{"compound": "TiFeCoIn", "space_group": "F-43m", "method": "PET-OMAD-S (machine-learned potential)", "shear modulus (Hill average) [GPa]": 90.62, "Young's modulus (Hill average) [GPa]": 233.4, "elastic constant C11 [GPa]": 295.7, "elastic constant C12 [GPa]": 127.2, "elastic constant C44 [GPa]": 95.15, "Poisson's ratio (Hill average)": 0.288}
{"compound": "Nb6WZn", "space_group": "I4/mmm", "method": "PET-OMat-S (machine-learned potential)", "shear modulus (Hill average) [GPa]": 29.96, "Young's modulus (Hill average) [GPa]": 84.87, "elastic constant C11 [GPa]": 223.7, "elastic constant C12 [GPa]": 146.3, "elastic constant C13 [GPa]": 140.4, "elastic constant C33 [GPa]": 221.0}
{"compound": "Au2Ni3AgIn2", "space_group": "C222, #21", "method": "SevenNet-0 (machine-learned potential)", "shear modulus (Hill average) [GPa]": 16.14, "Young's modulus (Hill average) [GPa]": 46.42, "highest zone-centre vibration of the computed cell [cm⁻¹]": 184.5, "energy of mixing from AuAg2In and AuNi2In in the I-4m2 structure [meV/atom]": 40.88, "Poisson's ratio (Hill average)": 0.439, "longitudinal speed of sound in a polycrystal [km/s]": 3.539}
{"compound": "BaZnOTe", "space_group": "P6_3mc, #186", "method": "PET-OMAD-S (machine-learned potential)", "shear modulus (Hill average) [GPa]": 23.08, "Young's modulus (Hill average) [GPa]": 59.17, "elastic constant C11 [GPa]": 83.67, "elastic constant C12 [GPa]": 39.21, "elastic constant C13 [GPa]": 25.68, "elastic constant C33 [GPa]": 65.02}
{"compound": "K2AuLiS2", "space_group": "C2/m, #12", "method": "SevenNet-l3i5 (machine-learned potential)", "shear modulus (Hill average) [GPa]": 5.12, "Young's modulus (Hill average) [GPa]": 13.68, "Poisson's ratio (Hill average)": 0.334, "longitudinal speed of sound in a polycrystal [km/s]": 2.553, "transverse speed of sound in a polycrystal [km/s]": 1.274, "elastic Debye temperature [K]": 136.4}
{"compound": "MgTa2O6", "space_group": "C2/m", "method": "HSE06", "shear modulus (Hill average) [GPa]": 44.84, "Young's modulus (Hill average) [GPa]": 119.9, "Poisson's ratio (Hill average)": 0.337, "longitudinal speed of sound in a polycrystal [km/s]": 5.033, "transverse speed of sound in a polycrystal [km/s]": 2.498, "elastic Debye temperature [K]": 360.8}
{"compound": "Ag2SnTe3", "space_group": "Cmc2_1, #36", "method": "GGA-PBEsol", "shear modulus (Hill average) [GPa]": 12.77, "Young's modulus (Hill average) [GPa]": 34.95, "Poisson's ratio (Hill average)": 0.369, "longitudinal speed of sound in a polycrystal [km/s]": 3.169, "transverse speed of sound in a polycrystal [km/s]": 1.444, "elastic Debye temperature [K]": 152.0}
{"compound": "Y3AgZn2", "space_group": "P-3m1, #164", "method": "PET-OMAD-S (machine-learned potential)", "shear modulus (Hill average) [GPa]": 27.57, "Young's modulus (Hill average) [GPa]": 72.24, "elastic constant C11 [GPa]": 107.0, "elastic constant C12 [GPa]": 45.35, "elastic constant C13 [GPa]": 37.97, "elastic constant C33 [GPa]": 113.9}
{"compound": "AlGa4Sb2As3", "space_group": "Cm, #8", "method": "GGA-PBEsol", "shear modulus (Hill average) [GPa]": 36.87, "Young's modulus (Hill average) [GPa]": 92.18, "highest zone-centre vibration of the computed cell [cm⁻¹]": 347.6, "energy of mixing from Al5Sb2As3 and Ga5Sb2As3 in the Cm structure [meV/atom]": -2.005, "Poisson's ratio (Hill average)": 0.250, "Vickers hardness (empirical estimate) [GPa]": 5.567}
{"compound": "HfFe4Au", "space_group": "F-43m, #216", "method": "MACE-MPA-0 (machine-learned potential)", "shear modulus (Hill average) [GPa]": 78.81, "Young's modulus (Hill average) [GPa]": 205.6, "elastic constant C11 [GPa]": 271.2, "elastic constant C12 [GPa]": 127.6, "elastic constant C44 [GPa]": 83.85, "Poisson's ratio (Hill average)": 0.305}
{"compound": "GaAlBN3", "space_group": "Imm2, #44", "method": "GGA-PBEsol", "shear modulus (Hill average) [GPa]": 145.3, "Young's modulus (Hill average) [GPa]": 362.3, "Poisson's ratio (Hill average)": 0.246, "Vickers hardness (empirical estimate) [GPa]": 21.95, "longitudinal speed of sound in a polycrystal [km/s]": 9.733}
{"compound": "BaSrCuO2Se", "space_group": "I4/mmm, #139", "method": "SevenNet-0 (machine-learned potential)", "shear modulus (Hill average) [GPa]": 30.67, "Young's modulus (Hill average) [GPa]": 78.87, "highest zone-centre vibration of the computed cell [cm⁻¹]": 437.4, "energy of mixing from Ba2CuO2Se and Sr2CuO2Se in the P4/mmm structure [meV/atom]": 15.71, "Poisson's ratio (Hill average)": 0.286, "longitudinal speed of sound in a polycrystal [km/s]": 4.273}
{"compound": "Ca4AsSe2Cl", "space_group": "I4/mmm, #139", "method": "GGA-PBEsol", "shear modulus (Hill average) [GPa]": 30.83, "Young's modulus (Hill average) [GPa]": 75.63, "elastic constant C11 [GPa]": 114.0, "elastic constant C12 [GPa]": 17.75, "elastic constant C13 [GPa]": 17.83}
{"compound": "BaMgAg2Zn", "space_group": "Imm2, #44", "method": "PET-MAD-S 1.6 (machine-learned potential)", "shear modulus (Hill average) [GPa]": 12.32, "Young's modulus (Hill average) [GPa]": 33.58, "Poisson's ratio (Hill average)": 0.362, "longitudinal speed of sound in a polycrystal [km/s]": 3.089, "transverse speed of sound in a polycrystal [km/s]": 1.436, "elastic Debye temperature [K]": 165.6}
{"compound": "Rb3LuBr4Cl2", "space_group": "P-1, #2", "method": "PET-OMat-S+D3(BJ) (machine-learned potential)", "shear modulus (Hill average) [GPa]": 5.65, "Young's modulus (Hill average) [GPa]": 14.89, "highest zone-centre vibration of the computed cell [cm⁻¹]": 252.5, "energy of mixing from Rb3LuCl6 and Rb3LuBr6 in the R-3 structure [meV/atom]": -9.157, "Poisson's ratio (Hill average)": 0.319, "longitudinal speed of sound in a polycrystal [km/s]": 2.389}
{"compound": "ordered Hg0.25Zn0.75Te", "space_group": "Pmm2, #25", "method": "PET-OMAD-S (machine-learned potential)", "shear modulus (Hill average) [GPa]": 19.04, "Young's modulus (Hill average) [GPa]": 50.26, "Poisson's ratio (Hill average)": 0.320, "longitudinal speed of sound in a polycrystal [km/s]": 3.356, "transverse speed of sound in a polycrystal [km/s]": 1.728, "elastic Debye temperature [K]": 186.4}
{"compound": "LaNaSeTe", "space_group": "R-3m, #166", "method": "SevenNet-l3i5 (machine-learned potential)", "shear modulus (Hill average) [GPa]": 10.52, "Young's modulus (Hill average) [GPa]": 28.72, "elastic constant C11 [GPa]": 50.52, "elastic constant C12 [GPa]": 35.63, "elastic constant C13 [GPa]": 27.52, "elastic constant C33 [GPa]": 41.83}
{"compound": "RbBaSb", "space_group": "P4/nmm", "method": "GGA-PBEsol", "shear modulus (Hill average) [GPa]": 7.17, "Young's modulus (Hill average) [GPa]": 18.77, "elastic constant C11 [GPa]": 26.47, "elastic constant C12 [GPa]": 14.26, "elastic constant C13 [GPa]": 9.41}
{"compound": "Na2RuO2Cl4", "space_group": "I4/mmm, #139", "method": "GGA-PBEsol", "shear modulus (Hill average) [GPa]": 9.64, "Young's modulus (Hill average) [GPa]": 24.68, "elastic constant C11 [GPa]": 44.04, "elastic constant C12 [GPa]": 14.70, "elastic constant C13 [GPa]": 7.74}
{"compound": "VMn3Sn2C2", "space_group": "P3m1", "method": "PET-OMat-S (machine-learned potential)", "shear modulus (Hill average) [GPa]": 59.96, "Young's modulus (Hill average) [GPa]": 154.5, "elastic constant C11 [GPa]": 219.7, "elastic constant C12 [GPa]": 87.07, "elastic constant C13 [GPa]": 70.83, "elastic constant C33 [GPa]": 202.1}
{"compound": "Ba2ScTaO6", "space_group": "P4/mmm, #123", "method": "GGA-PBEsol", "shear modulus (Hill average) [GPa]": 100.3, "Young's modulus (Hill average) [GPa]": 248.8, "elastic constant C11 [GPa]": 281.9, "elastic constant C12 [GPa]": 95.46, "elastic constant C13 [GPa]": 87.65}
{"compound": "AlGa3N2P2", "space_group": "P3m1", "method": "MACE-MPA-0 (machine-learned potential)", "shear modulus (Hill average) [GPa]": 40.15, "Young's modulus (Hill average) [GPa]": 103.8, "elastic constant C11 [GPa]": 133.1, "elastic constant C12 [GPa]": 53.71, "elastic constant C13 [GPa]": 52.00, "elastic constant C33 [GPa]": 171.2}
{"compound": "Sc6Zn2CO", "space_group": "Fm-3m, #225", "method": "SevenNet-0 (machine-learned potential)", "shear modulus (Hill average) [GPa]": 33.07, "Young's modulus (Hill average) [GPa]": 89.00, "highest zone-centre vibration of the computed cell [cm⁻¹]": 557.0, "Poisson's ratio (Hill average)": 0.346, "longitudinal speed of sound in a polycrystal [km/s]": 5.827, "transverse speed of sound in a polycrystal [km/s]": 2.830}
{"compound": "Cu3Sc2AlO6", "space_group": "C2/m, #12", "method": "GGA-PBEsol", "shear modulus (Hill average) [GPa]": 54.93, "Young's modulus (Hill average) [GPa]": 147.6, "highest zone-centre vibration of the computed cell [cm⁻¹]": 711.5, "energy of mixing from CuAlO2 and CuScO2 in the R-3m structure [meV/atom]": 28.38, "Poisson's ratio (Hill average)": 0.343, "longitudinal speed of sound in a polycrystal [km/s]": 6.943}
{"compound": "Al2In2AsSb3", "space_group": "C2, #5", "method": "PET-OMat-S (machine-learned potential)", "shear modulus (Hill average) [GPa]": 24.36, "Young's modulus (Hill average) [GPa]": 62.00, "highest zone-centre vibration of the computed cell [cm⁻¹]": 312.4, "energy of mixing from In4AsSb3 and Al4AsSb3 in the I-42m structure [meV/atom]": 4.276, "Poisson's ratio (Hill average)": 0.273, "Vickers hardness (empirical estimate) [GPa]": 3.678}
{"compound": "BSi2Sb", "space_group": "I-42d, #122", "method": "PET-OMAD-S (machine-learned potential)", "shear modulus (Hill average) [GPa]": 57.42, "Young's modulus (Hill average) [GPa]": 143.1, "elastic constant C11 [GPa]": 156.1, "elastic constant C12 [GPa]": 54.54, "elastic constant C13 [GPa]": 70.13, "elastic constant C33 [GPa]": 142.6}
{"compound": "ordered Sc0.625In0.375N", "space_group": "Pmmm, #47", "method": "PET-OMAD-S (machine-learned potential)", "shear modulus (Hill average) [GPa]": 120.6, "Young's modulus (Hill average) [GPa]": 298.4, "Poisson's ratio (Hill average)": 0.237, "longitudinal speed of sound in a polycrystal [km/s]": 7.613, "transverse speed of sound in a polycrystal [km/s]": 4.467, "elastic Debye temperature [K]": 649.4}
{"compound": "Cu2CdZnO4", "space_group": "I-42m, #121", "method": "r²SCAN", "shear modulus (Hill average) [GPa]": 46.90, "Young's modulus (Hill average) [GPa]": 127.3, "elastic constant C11 [GPa]": 317.9, "elastic constant C12 [GPa]": 140.5, "elastic constant C13 [GPa]": 72.29, "elastic constant C33 [GPa]": 193.6}
{"compound": "AgZn3InO5", "space_group": "P1, #1", "method": "MACE-MPA-0 (machine-learned potential)", "shear modulus (Hill average) [GPa]": 26.93, "Young's modulus (Hill average) [GPa]": 74.37, "Poisson's ratio (Hill average)": 0.381, "longitudinal speed of sound in a polycrystal [km/s]": 4.868, "transverse speed of sound in a polycrystal [km/s]": 2.135, "elastic Debye temperature [K]": 297.6}
{"compound": "Cd3InAlS6", "space_group": "R3m", "method": "rVV10", "shear modulus (Hill average) [GPa]": 11.66, "Young's modulus (Hill average) [GPa]": 32.59, "elastic constant C11 [GPa]": 65.51, "elastic constant C12 [GPa]": 47.49, "elastic constant C13 [GPa]": 41.93, "elastic constant C33 [GPa]": 88.46}
{"compound": "Cu2HgSiSTeSe2", "space_group": "Cm, #8", "method": "PET-OMat-S (machine-learned potential)", "shear modulus (Hill average) [GPa]": 23.56, "Young's modulus (Hill average) [GPa]": 62.08, "highest zone-centre vibration of the computed cell [cm⁻¹]": 434.5, "energy of mixing from Cu2HgSiSSe3 and Cu2HgSiSTe3 in the Cm structure [meV/atom]": 4.179, "Poisson's ratio (Hill average)": 0.318, "longitudinal speed of sound in a polycrystal [km/s]": 3.851}
{"compound": "TiHfCN", "space_group": "Pmm2", "measured": "TiHfCN (alloy, Fm-3m): Poisson's ratio 0.21 (sound velocity)", "method": "MACE-MPA-0 (machine-learned potential)", "shear modulus (Hill average) [GPa]": 54.00, "Young's modulus (Hill average) [GPa]": 150.3, "Poisson's ratio (Hill average)": 0.391, "longitudinal speed of sound in a polycrystal [km/s]": 5.759, "transverse speed of sound in a polycrystal [km/s]": 2.433, "elastic Debye temperature [K]": 363.0}